Computed values

[HSE12s] HfFePd6 (space group P4/mmm), -2.4% biaxial strain in the (001) plane, other dimensions held: theoretical E_g = 0.00 eV
[r2SCAN+D4+SOC] Cu2Te (space group Cmcm), +2% biaxial strain in the (010) plane: average volume per atom = 19.8 Å³/atom
[PBEsol] BaIrRhO6 (space group P-31m): average nearest-neighbour interatomic distance = 2.020 angstrom, a-axis lattice constant = 5.281 angstrom, c-axis length = 10.94 angstrom, average of the 6 shortest interatomic distances from the Ba site = 2.663 angstrom
[PBEsol] ZnWN2 (space group P63mc), at 5 GPa: theoretical E_g = 0.00 eV
[PBEsol] VAg4 (space group C2/m): a-axis lattice constant = 8.990 angstrom, lattice parameter b = 4.006 angstrom, c-axis length = 6.366 angstrom, density ρ = 9.840 g/cm³, average nearest-neighbour interatomic distance = 2.819 angstrom, angle between the a and c axes of the conventional cell = 134.7 °
[BEEF-vdW] GeRuSi (space group Pnma): average volume per atom = 15.1 Å³/atom
[PBEsol] MgVO3 (space group Cmcm), -1% biaxial strain in the (010) plane: maximum spin magnetic moment on a single atom = 0.991 μ_B, median optical transition energy E_med = 6.512 eV, elastic strain energy = 1.894 meV per atom, average in-plane stress (tensile positive) = -1.993 GPa
[HSE06] Fe7Pb (space group I4/mmm) (remark: doubtful: it relaxed to a cell whose proportions differ from the given one's by over 8%): average DOS within approximately ±0.2 eV of the Fermi level = 0.457 states/eV per atom, spin polarization P close to the Fermi level = -51.64 %, maximum spin magnetic moment on a single atom = 3.159 μ_B
[WC] L12 FePd3 (space group Pm-3m): average DOS within approximately ±0.2 eV of the Fermi level = 0.722 states/eV per atom, spin polarization P close to the Fermi level = -42.86 %, maximum spin magnetic moment on a single atom = 3.381 μ_B; vs measured: ordered moment 2.73 μB (AuCu3 type, for Fe, literature value, atomic order possibly incomplete)
[PBEsol] TiCo2Al (space group P4/mmm): average volume per atom = 11.9 Å³/atom
[PBEsol] Ge3Si3N8 (space group R3): a-axis lattice constant = 9.377 angstrom, c-axis length = 5.758 angstrom, density ρ = 4.706 g/cm³, average nearest-neighbour interatomic distance = 1.766 angstrom, d_min(N–first shell) = 1.735 angstrom, d_max from N to its first coordination shell = 1.859 angstrom
[SCAN+rVV10] Hf2Ti2MoIr3 (space group I-4m2), +1% biaxial strain in the (001) plane, other dimensions held (remark: doubtful: the average over energy may be far from the value at the Fermi level itself, and can even change the other way): average DOS within approximately ±0.2 eV of the Fermi level = 0.420 states/eV per atom
[HSE06] Mn4Si7 (space group P-4c2), +1.6% uniaxial strain along [001], other dimensions held: theoretical lowest direct bandgap = 1.429 eV; vs measured: Mn4Si7 (P-4c2): smallest direct gap 0.9 eV (film, optical absorption)
[PBEsol] Tl2NiCl5 (space group I4mm) (remark: doubtful): conduction-band effective mass = 1.33 m_e
[LDA] Sr2ScAuO6 (space group Fm-3m), at 6 GPa (remark: doubtful): hole conductivity effective mass (directional harmonic mean) = 2.177 m_e
[r²SCAN] WCu3 (space group Fm-3m), -2.4% biaxial strain in the (001) plane: average volume per atom = 12.6 Å³/atom
[PBEsol] Zn2GeO4 (space group R-3): theoretical E_g = 2.06 eV; vs measured: band gap 4.6 eV (willemite)
[HSE06] MoMnCo6 (space group P-6m2) (remark: doubtful): heat of formation = 0.09 eV/atom
[PET-OMat-S (machine-learned potential)] AlMo2Mn (space group F-43m) (remark: not the ground state): lowest Γ-point phonon frequency excluding acoustic modes (imaginary reported as negative) = 168.5 cm^-1
[r²SCAN] NbMoIr2Co4 (space group Cmmm): average DOS within approximately ±0.2 eV of the Fermi level = 0.456 states/eV per atom, spin polarization P close to the Fermi level = -33.84 %, maximum spin magnetic moment on a single atom = 0.832 μ_B
[HSE12s+SOC] Ba4SbO6 (space group R-3c): average volume per atom = 18.5 Å³/atom
[PBEsol] WRuNi2 (space group I4/mmm): elastic constant C13 = 218.1 GPa, elastic constant C33 = 398.1 GPa, elastic constant C44 = 172.4 GPa, VRH Poisson's ratio = 0.313, polycrystalline P-wave velocity = 5.824 km/s, aggregate shear-wave velocity V_S = 3.038 km/s
[HSE06] Na2UO3 (space group C2/m): maximum spin magnetic moment on a single atom = 2.017 μ_B
[r2SCAN+D3(BJ)] BaCu2Bi4 (space group Cmmm), +1.6% biaxial strain in the (010) plane, other dimensions held: theoretical E_g = 0.00 eV